First-principles data

compound	symmetry	case	theory	remark	result	measured
fcc nickel	-	-	vdW-DF-cx	-	theoretical band gap 0.0 eV	band gap = 0 eV (a metal, no gap)
tetragonal K3CrF7	P4/mbm	non-spin-polarized	r²SCAN	-	theoretical band gap 0.0 eV	-
Ba2PSbSe6	Fm-3m	on the lattice of Ba2PSbS6	DFT-LDA	-	theoretical band gap 0.0 eV	-
CaHgGeSe3	P-6	-	DFT-LDA	doubtful: it includes the strain energy of another functional's geometry	formation energy -0.5 eV/atom	-
monoclinic TaSbO5	Pm	-	HSE06@PBE	-	theoretical smallest direct gap 3.985 eV	-
Pd4GeSi3	R3	-	GGA-PBE	-	density of states within about 0.2 eV of the Fermi level 0.289 states/eV per atom	-
monoclinic Ru2CoNiSi8	Cm	uniaxially strained by -1% along [010]	GGA-PBEsol	-	density of states within about 0.4 eV of the Fermi level 0.286 states/eV per atom; energy relative to the unstrained cell 0.671 meV/atom; uniaxial stress, positive in tension -1.387 GPa	-
monoclinic Bi5Sb3S12	Pm	lattice parameters set to Bi5Sb3Se12 values	r²SCAN	-	mean distance to the nearest neighbour 2.574 Å; mean distance from the S site to its first shell of neighbours 2.825 Å	-
orthorhombic Co2RuNi	Cmmm	-	revTPSS	-	magnetic moment 0.9 μB/atom	-
cubic ZrPtGe	F-43m	-	GGA-PBE	-	electron effective mass 1.12 m_e	-
rhombohedral ordered HgS0.5Se0.5	R3m	-	r²SCAN	-	volume 28 Å³/atom	-
monoclinic ZnTiWO6	Cm	-	r²SCAN	-	theoretical smallest direct gap 2.950 eV	-
orthorhombic Y2Mg3Ag5	Amm2	-	PET-MAD-S 1.6 (machine-learned potential)	without LO-TO splitting	highest zone-center phonon 298 cm-1	-
trigonal magnesium orthosilicate (Mg2SiO4)	P-3m1	-	PET-OMat-S+D3(BJ) (machine-learned potential)	without LO-TO splitting	highest zone-center phonon 964 cm-1	Mg2SiO4 (Fd-3m): highest zone-centre phonon = 834 cm⁻¹ (Raman)
rhombohedral ordered Ge0.125Si0.875C	R3m	uniaxially strained by -1% along [0001]	PET-OMat-S+D3(BJ) (machine-learned potential)	-	volume 10 Å³/atom	-
cubic potassium hexachlorostannate (K2SnCl6)	Fm-3m	uniaxially strained by -1.2% along [110]	DFT-LDA	doubtful	hole mass (harmonic mean over directions) 1.097 m_e	-
rhombohedral ordered In0.4Ga0.6P	R3m	-	AM05	-	volume 22 Å³/atom	-
2H-SnS2	P-3m1	-3.6% uniaxial strain along [1-100], other dimensions held	PBE+D3(BJ)	-	static dielectric constant 15	unstrained SnS2 (P-3m1): static permittivity = 6.2 (along c, infrared reflectivity)
monoclinic Cu6S2HCl	C2	-	PBE+D4	doubtful: it includes the strain energy of another functional's geometry	formation energy -0.1 eV/atom	-
trigonal ordered Cd0.5Zn0.5S	P3m1	+2% equibiaxial strain in (0001), other strain components zero	GGA-PBEsol	doubtful	mean electronic relative permittivity 6.206; long-wavelength refractive index (mean over directions) 2.491	-
cubic gold (Au)	Fm-3m	-	r²SCAN	-	density of states within about 0.2 eV of the Fermi level 0.272 states/eV per atom; mean Fermi velocity 14.16 10⁵ m/s; shear modulus (Hill average) 18.38 GPa; Young's modulus (Hill average) 53.06 GPa; elastic constant C11 170.4 GPa; elastic constant C12 148.7 GPa	shear modulus = 28.5 GPa (fcc), Young's modulus = 80 GPa, C11 = 192.9 GPa (fcc, single crystal, 298 K, adiabatic), C12 = 163 GPa (single crystal, 300 K)
trigonal ordered Na1.5Li1.5Bi	P3m1	-	GGA-PBEsol	doubtful: the gap is so narrow that the bands may be crossed or inverted	theoretical band gap 0.1 eV	-
delta′-niobium nitride	-	-	PET-OMAD-S (machine-learned potential)	-	shear modulus (Hill average) 191.8 GPa; Young's modulus (Hill average) 475.1 GPa; elastic constant C11 500.1 GPa; elastic constant C12 187.1 GPa; elastic constant C13 162.2 GPa; elastic constant C33 736.2 GPa	NbN (phase not stated): shear modulus = 156 GPa (isotropic average), Young's modulus = 493 GPa
rhombohedral CdZn2Ga2O6	R3m	-	MACE-MPA-0+D3(BJ) (machine-learned potential)	without LO-TO splitting	highest zone-center phonon 599 cm-1	-
orthorhombic ordered Hf0.5Ti0.5Si2	F222	-	r²SCAN	-	density of states within about 0.2 eV of the Fermi level 0.328 states/eV per atom	-
tetragonal NaGe5	P-421m	-	r²SCAN	-	density of states within about 0.4 eV of the Fermi level 0.179 states/eV per atom	-
VOBr	-	sheet, +4% biaxial strain in its plane	r²SCAN	-	largest spin moment on one atom 1.573 μB; energy relative to the unstrained cell 31.99 meV/atom; mean in-plane stress, positive in tension 5.632 N/m	-
triclinic Na4CuPdF8	P-1	+2.4% equibiaxial strain in (001), other strain components zero	MACE-MPA-0+D3(BJ) (machine-learned potential)	-	energy relative to the unstrained cell 4.144 meV/atom; mean in-plane stress, positive in tension 1.980 GPa	-
WC-type TaC	P-6m2	-	GGA-PBE	-	lowest optical phonon at the zone centre (negative if imaginary) 488.8 cm⁻¹	-
FeB-type hafnium monosilicide	-	+4.5% shear, axes [001] and [010]	GGA-PBEsol	-	theoretical band gap 0.0 eV	-
trigonal FeCo3Pt2	P3m1	-	PET-OMat-S (machine-learned potential)	-	elastic constant C44 34.18 GPa; Poisson's ratio (Hill average) 0.352; longitudinal speed of sound in a polycrystal 4.605 km/s; transverse speed of sound in a polycrystal 2.199 km/s; elastic Debye temperature 314.6 K	-
rhombohedral Gd2SmFe6Ni3	R-3m	-	PBE+U	-	formation energy -0.1 eV/atom	-